First-principles data

CdGaSbTe (R3m, no. 160) by Boltzmann equation in r2SCAN+rVV10 => ratio of the best direction's lattice thermal conductivity to the worst's at 300 K by the Boltzmann equation in r2SCAN 1.26, lattice thermal conductivity in its worst direction at 300 K by the Boltzmann equation in r2SCAN 5.85 W/(m K), mean width of the phonons, as a share of their frequency, in r2SCAN with dispersion forces at 300 K 1.3 %, mean lattice thermal conductivity at 300 K by the Boltzmann equation in r2SCAN 6.87 W/(m K)
Sr2CaWO6 (P21/c) by HSE => calculated band gap 4.64 eV; vs experimental value: band gap 3.6 eV (powder, diffuse reflectance)
Zr$_{2}$O(AsO$_{4}$)$_{2}$ (C2/m, no. 12) by DD-r2SCANH with spin-orbit coupling => excess of the least direct gap over the band gap by DD-r2SCANH 0.12 eV
NbV$_{2}$C$_{2}$ (R-3m, no. 166) by r²SCAN => calculated band gap 0.00 eV